hexagonal HfWAlC (space group P-6m2) by PET-OMat-S (machine-learned potential) -> average volume per atom 15 Å^3/atom
Pb2ZrTiO6 (space group P4/mmm) by DFT-PBEsol -> average volume per atom 13 Å^3/atom
rhombohedral HfNb4C5 (space group R-3m) by r²SCAN+rVV10 -> average volume per atom 11 Å^3/atom
TiTa2NbCo8 (space group R3m), -0.8% uniaxial strain along [0001] by MACE-MPA-0 (machine-learned potential) -> average volume per atom 13 Å^3/atom
chalcopyrite AgAlS2 (space group I-42d) by PET-MAD-S 1.6 (machine-learned potential) -> average volume per atom 21 Å^3/atom; vs measured: volume 20.80 Å³/atom (diffraction)
LiBiO2 (space group R-3m) by DFT (LDA) -> average volume per atom 13 Å^3/atom; vs measured: LiBiO2 (Ibam): volume 14.51 Å³/atom (diffraction)
monoclinic ordered Mg0.5Zn0.5O (space group Cm), [100] axis strained uniaxially by -1% by DFT-PBEsol -> average volume per atom 12 Å^3/atom
TiBiFe2O6 (space group R3) by MACE-MPA-0 (machine-learned potential) -> average volume per atom 12 Å^3/atom
cubic AuAg2In (space group Fm-3m), under an applied pressure of 6 GPa by DFT-PBE -> average volume per atom 18 Å^3/atom
MgO (space group Fm-3m), -2.4% uniaxial strain along [111] by DFT-r2SCAN -> average volume per atom 9 Å^3/atom; vs measured: unstrained MgO (Fm-3m): volume 9.34 Å³/atom (diffraction)
enargite Cu3AsS4 by DFT-PBE -> average volume per atom 19 Å^3/atom; vs measured: volume 18.37 Å³/atom (diffraction)
tetragonal AgCuSn (space group I4/mmm) by DFT-PBE -> average volume per atom 19 Å^3/atom
monoclinic ordered Ge0.25Si0.75O2 (space group C2/m), +1% (100) biaxial strain by PET-OMAD-S (machine-learned potential) -> average volume per atom 8 Å^3/atom
orthorhombic TiW (space group Cmmm) by PET-OMat-S (machine-learned potential) -> average volume per atom 16 Å^3/atom
tetragonal MgF2 by DFT-PBEsol -> average volume per atom 11 Å^3/atom; vs measured: volume 10.87 Å³/atom (diffraction)
monoclinic Pb6SSe2Te3 (space group C2) by GFN1-xTB (tight binding) -> average volume per atom 27 Å^3/atom
cubic Y2CdS4 (space group Fd-3m), under an applied pressure of 1.5 GPa by DFT (LDA) -> average volume per atom 23 Å^3/atom
CaF2-type CoSi2, under an applied pressure of 4 GPa by DFT-PBEsol -> average volume per atom 12 Å^3/atom; vs measured: CoSi2 (Fm-3m) at ambient pressure: volume 12.87 Å³/atom (diffraction)
monoclinic ordered Sn0.5Si0.5O2 (space group C2) by MACE-MPA-0 (machine-learned potential) -> average volume per atom 19 Å^3/atom
tetragonal Na2TaBiO6 (space group P4/mmm), [100] axis strained uniaxially by +1% by DFT-PBE -> average volume per atom 14 Å^3/atom
orthorhombic PtNiSi2 (space group Pmc21), +1% (010) biaxial strain by DFT (LDA) -> average volume per atom 13 Å^3/atom
trigonal HfV2WN4 (space group P3m1), under an applied pressure of 4.5 GPa by PET-OMAD-S (machine-learned potential) -> average volume per atom 9 Å^3/atom
NbMoS4 (space group P-6m2), +0.75% uniaxial strain along [11-20] by GFN1-xTB (tight binding) -> average volume per atom 17 Å^3/atom
Ta10Ge3Si3 (space group Fmm2) by DFT-PBE -> average volume per atom 16 Å^3/atom